Simulation summary

| crystal | symmetry | case | functional | remark | volume [Å³/atom] | experiment |
|---|---|---|---|---|---|---|
| NbAs | I41md | - | DFT-PBE | - | 17.7 | volume 17.39 Å³/atom (diffraction) |
| ZrTi7N8 | No. 10 | - | GFN1-xTB (tight binding) | - | 9.2 | - |
| chalcostibite copper antimony disulphide | No. 62 | - | MACE-MPA-0+D3(BJ) (machine-learned potential) | - | 20.2 | volume 20.70 Å³/atom (diffraction) |
| Mo4S7Se | Pm | -1.5% biaxial strain in the (001) plane | GFN1-xTB (tight binding) | doubtful: it relaxed to a cell whose proportions differ from the given one's by over 8% | 17.7 | - |
| Y2CoGa8 | No. 123 | - | r2SCAN+rVV10 | - | 17.5 | - |
| Ga2CS | No. 160 | - | vdW-DF2 | - | 18.2 | - |
| Ti | Fm-3m | - | CHGNet 0.3.0 (machine-learned potential) | - | 17.4 | Ti (P63/mmc): volume 17.64 Å³/atom (diffraction) |
| manganese disulphide | No. 58 | +3% biaxial strain in the (001) plane | SevenNet-l3i5 (machine-learned potential) | - | 14.5 | unstrained MnS2 (Pa-3): volume 18.76 Å³/atom (diffraction) |